First-principles data

HSE12s+SOC gives AlAgCu2 in P4mm a DOS within ~0.2 eV of EF of 0.214 states/eV per atom and a mean carrier speed at the Fermi energy of 12.52 10⁵ m/s.

GGA-PBEsol predicts that Pd3Se2 in R32 (at 10 GPa) has a DOS within ~0.2 eV of EF of 0.322 states/eV per atom.

r²SCAN gives D022 TaAl3 in I4/mmm (-1.5% biaxial strain in the (100) plane) a DOS within ~0.2 eV of EF of 0.144 states/eV per atom, an energy relative to the unstrained structure of 6.793 meV atom⁻¹ and a direction-averaged in-plane stress σip (positive for tension) of -4.791 GPa.

WC gives HfNb2N in P4/nmm (remark: doubtful: the average over energy may be far from the value at the Fermi level itself, and can even change the other way) a DOS within ~0.2 eV of EF of 0.807 states/eV per atom.

PBEsol+SOC gives Ti2CuAl3 in R-3m ((11-20) biaxial strain, ε∥ = +2.25%, ε⊥ = 0) a DOS within ~0.2 eV of EF of 0.961 states/eV per atom, a largest on-site spin moment of 0.253 μ_B and a magnitude of the largest atomic orbital magnetic moment of 0.004 μ_B.

Experimentally, unstrained TiAu (orthorhombic Pmma) has an ordered moment of 0.15 μB (for Ti, neutron diffraction). MS-PBEl predicts that B19 TiAu martensite (ε_biax = +1.5% in the (001) plane) has a DOS within ~0.2 eV of EF of 0.794 states/eV per atom, a mean carrier speed at the Fermi energy of 3.495 10⁵ m/s, a spin polarization P close to the Fermi level of 12.01 %, a largest on-site spin moment of 0.862 μ_B, an energy relative to the unstrained structure of 4.610 meV atom⁻¹ and a direction-averaged in-plane stress σip (positive for tension) of 3.145 GPa.

r²SCAN predicts that ordered Sn0.3Si0.7 in Imm2 has a DOS within ~0.2 eV of EF of 0.077 states/eV per atom.

rVV10 gives HfSnS2Te2 in P3m1 a DOS within ~0.2 eV of EF of 0.300 states/eV per atom.

AM05 predicts that Ag2InSnSb2 in R3m (-1.5% uniaxial strain along [0001]) has a DOS within ~0.2 eV of EF of 0.393 states/eV per atom.

r²SCAN gives MgZn8 in I4/mmm a DOS within ~0.2 eV of EF of 0.265 states/eV per atom.

r²SCAN gives MgCuAl4 in C2/m (on the lattice of MgAgAl4) a DOS within ~0.2 eV of EF of 0.366 states/eV per atom.

r²SCAN predicts that YAuC2 in Amm2 has a DOS within ~0.2 eV of EF of 0.218 states/eV per atom, a mean carrier speed at the Fermi energy of 5.188 10⁵ m/s, a ħω_p (directional average) of 3.443 eV and a mean ρ0 × λ over crystal directions of 24.41 10⁻¹⁶ Ω m².

mBEEF predicts that Cu2HgPbS4 in I-42m has a DOS within ~0.2 eV of EF of 0.227 states/eV per atom.

r²SCAN predicts that tungsten (W) in P6/mmm has a DOS within ~0.2 eV of EF of 1.250 states/eV per atom and a mean carrier speed at the Fermi energy of 3.673 10⁵ m/s.

r²SCAN predicts that HfTiGe4 in Amm2 (+2.4% biaxial strain in the (001) plane, other dimensions held) has a DOS within ~0.2 eV of EF of 0.320 states/eV per atom, an energy relative to the unstrained structure of 17.65 meV atom⁻¹ and a direction-averaged in-plane stress σip (positive for tension) of 6.494 GPa.

GGA-PBEsol predicts that Pt3Cu2 in P-3m1 has a DOS within ~0.2 eV of EF of 0.810 states/eV per atom, a polycrystalline shear modulus in the Voigt-Reuss-Hill approximation of 77.64 GPa, a VRH Young's modulus of 210.3 GPa, an elastic constant C11 of 421.4 GPa, an elastic constant C12 of 183.4 GPa and an elastic constant C13 of 154.0 GPa.

LDA gives Au3Ag2Sn in R32 a DOS within ~0.2 eV of EF of 0.253 states/eV per atom.

GGA-PBEsol predicts that IrCu2Al3 in P-3m1 has a DOS within ~0.2 eV of EF of 0.267 states/eV per atom, a polycrystalline shear modulus in the Voigt-Reuss-Hill approximation of 62.77 GPa, a VRH Young's modulus of 167.3 GPa, an elastic constant C11 of 278.4 GPa, an elastic constant C12 of 127.6 GPa and an elastic constant C13 of 91.68 GPa.

PBEsol+SOC gives ZrVAs2 in P63mc (remark: not the ground state) a DOS within ~0.2 eV of EF of 0.993 states/eV per atom, a largest on-site spin moment of 1.524 μ_B and a magnitude of the largest atomic orbital magnetic moment of 0.060 μ_B.

HSE06 predicts that SnGe in Cmcm (on the lattice of AlGe) has a DOS within ~0.2 eV of EF of 0.367 states/eV per atom and a mean carrier speed at the Fermi energy of 12.63 10⁵ m/s.

GGA-PBEsol predicts that In2PtAg in P4/mmm has a DOS within ~0.2 eV of EF of 0.285 states/eV per atom, a polycrystalline shear modulus in the Voigt-Reuss-Hill approximation of 15.70 GPa, a VRH Young's modulus of 44.99 GPa, a ħω_p (directional average) of 6.774 eV, an ab-plane unscreened plasma frequency of 6.671 eV and an intraband plasma energy for polarisation parallel to the c axis of 6.976 eV.

WC predicts that AgCuAl6 in P4/mmm has a DOS within ~0.2 eV of EF of 0.345 states/eV per atom.

HSEsol predicts that RuCu2Al in F-43m has a DOS within ~0.2 eV of EF of 0.220 states/eV per atom and a mean carrier speed at the Fermi energy of 7.780 10⁵ m/s.

HSEsol gives Ba2Au in R-3m (on the lattice of Ba2Pt) a DOS within ~0.2 eV of EF of 0.855 states/eV per atom and a mean carrier speed at the Fermi energy of 4.110 10⁵ m/s.

r²SCAN gives Sc3CoAl3Ge2 in P-62m a DOS within ~0.2 eV of EF of 0.314 states/eV per atom.

In the lab, CuMnAs (tetragonal Cu2Sb type, P4/nmm) shows an ordered moment of 3.6 μB (film, for Mn, 300 K, neutron diffraction). HSE06 gives CuMnAs in P4/nmm (ε_biax = -1% in the (001) plane) (remark: not the ground state; doubtful: it relaxed to a cell whose proportions differ from the given one's by over 8%) a DOS within ~0.2 eV of EF of 0.166 states/eV per atom, a spin polarization P close to the Fermi level of -2.02 %, a largest on-site spin moment of 4.536 μ_B, an energy relative to the unstrained structure of 1.291 meV atom⁻¹ and a direction-averaged in-plane stress σip (positive for tension) of -1.366 GPa.

WC gives La3Ga in I4/mmm a DOS within ~0.2 eV of EF of 1.212 states/eV per atom and a mean carrier speed at the Fermi energy of 4.024 10⁵ m/s.

mBEEF gives Ta2CuAl5 in P4/mmm a DOS within ~0.2 eV of EF of 0.514 states/eV per atom.

r²SCAN gives TiAgZn2 in Fm-3m a DOS within ~0.2 eV of EF of 0.587 states/eV per atom and a mean carrier speed at the Fermi energy of 3.566 10⁵ m/s.

LDA predicts that Zr2VFe3 in R-3m (remark: doubtful: it relaxed to a cell whose proportions differ from the given one's by over 8%) has a DOS within ~0.2 eV of EF of 1.036 states/eV per atom, a spin polarization P close to the Fermi level of -21.26 % and a largest on-site spin moment of 0.497 μ_B.

HSE12s gives K2HfNbO6 in Fm-3m a DOS within ~0.2 eV of EF of 0.467 states/eV per atom.

LDA predicts that Ti2VW in Fm-3m has a DOS within ~0.2 eV of EF of 2.018 states/eV per atom, a mean carrier speed at the Fermi energy of 3.494 10⁵ m/s, a largest on-site spin moment of 0.000 μ_B and a spin polarization P close to the Fermi level of -6.86 %.